Computed values

Within rigid-ion Morse (force field), cubic BaTiO3 (Pm-3m) (relaxed from Pm-3m) is found to have a volume of 12.8 Å³ per atom. Measurements on it find a volume of 13.61 Å³/atom (diffraction).

Within DFT (r2SCAN), CoTaSi2 (Pmmm) is found to have a volume of 13.0 Å³ per atom.

CuPt-ordered Ga2PAs (R3m) (+1.5% uniaxial strain parallel to [0001]) was studied in r²SCAN+D3(BJ), where its volume equals 21.6 Å³ per atom.

Within DFT (r2SCAN), ZrCoH3 (Cmcm) (spins ferromagnetic) (remark: doubtful) is found to have a volume of 8.0 Å³ per atom.

Within SevenNet-l3i5 (machine-learned potential), La2TiFeO6 (R-3) (-1% (0001) biaxial strain) is found to have a volume of 12.6 Å³ per atom.

Ge3N2 (R3m) was studied in DFT-PBE, where its volume equals 14.1 Å³ per atom.

rock-salt LaP (Fm-3m) (-2.4% (001) biaxial strain) was studied in DFT (r2SCAN), where its volume equals 26.9 Å³ per atom. In the lab, unstrained LaP (Fm-3m) shows a volume of 27.18 Å³/atom (diffraction).

Co3Ir2Si10 (R-3m) (-1.6% (010) biaxial strain) was studied in PET-OMat-S (machine-learned potential), where its volume equals 13.8 Å³ per atom.

In2Ga2As3P (P3m1) (+3% (10-10) biaxial strain) was studied in DFT-PBE, where its volume equals 27.2 Å³ per atom.

Within SevenNet-0 (machine-learned potential), TiSe2 (Fm-3m) (at 2 gigapascals) is found to have a volume of 20.8 Å³ per atom. In experiments on TiSe2 (P-3m1) at ambient pressure, the volume is 21.80 Å³/atom (diffraction).

Within DFT-PBE, Nb3V3Fe2 (R3m) is found to have a volume of 14.3 Å³ per atom.

Within DFT-PBEsol, Ni2InBi (Pmn21) is found to have a volume of 16.9 Å³ per atom.

Hg2Zn2SSe3 (Pm) was studied in SevenNet-l3i5 (machine-learned potential), where its volume equals 26.2 Å³ per atom.

Within DFT-PBE, CsPbClBr2 (P4/mmm) (at 0.5 gigapascals) is found to have a volume of 40.3 Å³ per atom.

Within SevenNet-l3i5 (machine-learned potential), CuSnO3 (R32) is found to have a volume of 11.7 Å³ per atom.

Within DFT-PBEsol, CoTiPSb (P3m1) (at 2 GPa) is found to have a volume of 15.6 Å³ per atom.